Simulation summary

When Na2MnSnI6 (R3) is calculated with B1WC, the net magnetic moment is 0.50 μB per atom.
When Na2CdSnO4 (I-4) is calculated with DD-r²SCANH, the calculated smallest direct gap is 4.537 eV.
When ordered In0.25Ga0.25Al0.5N (I-42m) (-2.4% equibiaxial strain in (001)) is calculated with r2SCAN, the energy relative to the unstrained cell is 11.33 meV/atom and the mean in-plane stress, positive in tension is -6.447 GPa.
We ran HSE06 on Sc3CoPd2Ag3Zn3 (Imm2) and found that its formation energy is -0.47 eV per atom.
When KAg3ZrSe4 (P-43m) is calculated with GAM, the volume is 33.1 Å³ per atom.
When Sc2SeS2 (Fdd2) is calculated with r2SCAN, the volume is 22.3 Å³ per atom.
We ran r2SCAN on Lu2InSe (R-3m) and found that its density of states within about 0.2 eV of the Fermi level is 0.411 states/eV per atom, its mean Fermi velocity is 5.647 10⁵ m/s, its Drude plasma energy (mean over directions) is 4.093 eV, its Drude plasma energy (in the basal plane) is 4.153 eV, its Drude plasma energy (along c) is 3.972 eV and its resistivity times mean free path, ρλ (mean over directions) is 18.12 10⁻¹⁶ Ω m².
We ran PBEsol on TaMnIrAl (F-43m) (uniaxial strain ∥ [111]: +0.75%) and found that its lowest optical phonon at the zone centre (negative if imaginary) is 168.5 cm⁻¹.
We ran AM05 on MnGaAl (P42/mmc) and found that its net magnetic moment is 0.41 μB per atom.
In experiments on unstrained YInO3 (P63cm), the band gap is 3.8 eV (powder, diffuse reflectance edge). When orthorhombic yttrium indium oxide ([001]–[010] shear strain: +1.5%) is calculated with PBEsol, the calculated band gap is 2.77 eV.
We ran r2SCAN on Mg2CdC3N6 (C2/m) and found that its density is 3.354 g/cm³, its mean distance to the nearest neighbour is 1.485 Å, its lattice constant a is 5.807 Å, its lattice constant b is 10.06 Å, its lattice constant c is 5.126 Å and its β of the conventional cell is 111.7 °.
When CaSiP2 (I-42d) is calculated with HSE06, the calculated band gap is 2.08 eV.
We ran PBEsol on LuAgO2 (P63/mmc) (remark: without LO-TO splitting) and found that its highest zone-center phonon frequency is 660 cm⁻¹.
When Mg4Mn3RuAl4 (Immm) is calculated with r2SCAN (remark: doubtful), the transverse speed of sound in a polycrystal is 3.616 km/s and the elastic Debye temperature is 443.4 K.
As measured, Ta2O5 (phase not stated) has a thermal conductivity of 0.2 W/(m K) (thin film coating, photothermal displacement). We ran PBEsol on tantalum pentoxide (Ta2O5) (Pmmn) (-1% equibiaxial strain in (001)) and found that its lowest optical phonon at the zone centre (negative if imaginary) is 23.01 cm⁻¹, its mean lattice thermal conductivity at 300 K is 10.04 W/(m K) and its mean lattice thermal conductivity at 300 K with a single isotope of each element is 10.04 W/(m K).
When ordered Hf0.25Ti0.75GaSb (I4mm) is calculated with r²SCAN+SOC, the formation energy is -0.35 eV per atom.
We ran PBEsol on Lu6P3TeSe2 (C2/m) and found that its formation energy is -1.63 eV per atom.
When AlB2P2As (Imm2) (at 5 GPa) is calculated with PBEsol, the volume is 14.3 Å³ per atom.
We ran BLYP on aluminum vanadate (AlVO4) (F-43m) (remark: doubtful) and found that its hole mass (harmonic mean over directions) is 1.869 m_e.
When CuAgS2C2O6F6 (R3) is calculated with r²SCAN+D3(BJ), the density is 3.268 g/cm³, the mean distance to the nearest neighbour is 1.503 Å, the lattice constant a is 5.054 Å, the mean distance from Ag to its 6 nearest neighbours is 2.482 Å and the mean distance from Cu to its 6 nearest neighbours is 2.257 Å.
When Cs2PbBr4 (C2/m) (-2% equibiaxial strain in (010)) is calculated with r2SCAN, the volume is 39.5 Å³ per atom.
We ran SevenNet-0 (machine-learned potential) on WO3 (Pbcn) (at 6 GPa) and found that its lowest optical phonon at the zone centre (negative if imaginary) is -77.36 cm⁻¹.
We ran r2SCAN on V4Mo (R-3m) (at 16 GPa) (remark: without LO-TO splitting) and found that its highest zone-center phonon frequency is 296 cm⁻¹.
When Sr2PtZn (R3m) is calculated with r²SCAN+rVV10+SOC, the formation energy is -0.59 eV per atom.